{"compound": "HfV3P2", "space_group": "I4mm", "system": "+1.5% biaxial strain in the (110) plane, other dimensions held", "method": "HSE06", "electronic density of states near the Fermi level (within about 0.2 eV) [states/eV per atom]": 0.485, "strain energy per atom [meV atom⁻¹]": 9.882, "average in-plane stress (tensile positive) [GPa]": 7.352}
{"compound": "Sb3Al2N5", "space_group": "I-4m2", "system": "on the lattice of In3Al2N5", "method": "HSE06", "electronic density of states near the Fermi level (within about 0.2 eV) [states/eV per atom]": 0.268}
{"compound": "Ir4N", "space_group": "Pm-3m", "system": "on the lattice of Co4N", "method": "LDA", "electronic density of states near the Fermi level (within about 0.2 eV) [states/eV per atom]": 0.886}
{"compound": "YZnGa2Al4", "space_group": "P4/mmm", "method": "HISS", "electronic density of states near the Fermi level (within about 0.2 eV) [states/eV per atom]": 0.370}
{"compound": "YCo3B2", "space_group": "P6/mmm", "method": "LDA", "electronic density of states near the Fermi level (within about 0.2 eV) [states/eV per atom]": 0.523}
{"compound": "IrCuZnGa", "space_group": "I-4m2", "method": "PBEsol", "electronic density of states near the Fermi level (within about 0.2 eV) [states/eV per atom]": 0.310, "average electron speed at the Fermi level [10⁵ m/s]": 7.158}
{"compound": "SrPd3Au2", "space_group": "P6/mmm", "method": "LDA", "electronic density of states near the Fermi level (within about 0.2 eV) [states/eV per atom]": 0.571}
{"compound": "ZrWSSe3", "space_group": "P3m1", "method": "HSE06", "electronic density of states near the Fermi level (within about 0.2 eV) [states/eV per atom]": 0.212}
{"compound": "FeAu3", "space_group": "Pmmn", "method": "r²SCAN-L", "electronic density of states near the Fermi level (within about 0.2 eV) [states/eV per atom]": 0.641, "spin polarisation near the Fermi level [%]": -53.30, "maximum spin magnetic moment on a single atom [μB]": 3.125, "measured": "FeAu3 (alloy, Fm-3m): ordered moment 3 μB (for Fe, SQUID magnetometry)"}
{"compound": "Co2PdSn4", "space_group": "R-3m", "system": "+0.75% biaxial strain in the (0001) plane", "method": "r2SCAN", "electronic density of states near the Fermi level (within about 0.2 eV) [states/eV per atom]": 0.589, "strain energy per atom [meV atom⁻¹]": 1.262, "average in-plane stress (tensile positive) [GPa]": 1.393}
{"compound": "BaCuSn", "space_group": "P4/nmm", "system": "on the lattice of CaCuSn", "method": "PBEsol", "remark": "doubtful", "electronic density of states near the Fermi level (within about 0.2 eV) [states/eV per atom]": 0.489}
{"compound": "fluorite-type PtAl2", "space_group": "Fm-3m", "system": "-2.4% uniaxial strain along [111]", "method": "MS1", "electronic density of states near the Fermi level (within about 0.2 eV) [states/eV per atom]": 0.383, "average electron speed at the Fermi level [10⁵ m/s]": 10.10, "strain energy per atom [meV atom⁻¹]": 4.245, "stress along the uniaxial loading direction (positive for tension) [GPa]": -3.248}
{"compound": "Si5C", "space_group": "P3m1", "system": "+1.6% biaxial strain in the (0001) plane, other dimensions held", "method": "r2SCAN", "electronic density of states near the Fermi level (within about 0.2 eV) [states/eV per atom]": 0.042, "strain energy per atom [meV atom⁻¹]": 6.318, "average in-plane stress (tensile positive) [GPa]": 3.726}
{"compound": "Cu5Al", "space_group": "F-43m", "system": "on the lattice of Cu5Sn", "method": "r2SCAN", "electronic density of states near the Fermi level (within about 0.2 eV) [states/eV per atom]": 0.429, "ħω_p (directional average) [eV]": 7.613, "direction-averaged ρλ [10⁻¹⁶ Ω m²]": 7.926}
{"compound": "TaW2", "space_group": "Cmme", "method": "BLYP", "electronic density of states near the Fermi level (within about 0.2 eV) [states/eV per atom]": 0.514}
{"compound": "CsCl-type PdAl", "method": "rSCAN", "electronic density of states near the Fermi level (within about 0.2 eV) [states/eV per atom]": 0.300, "average electron speed at the Fermi level [10⁵ m/s]": 11.02}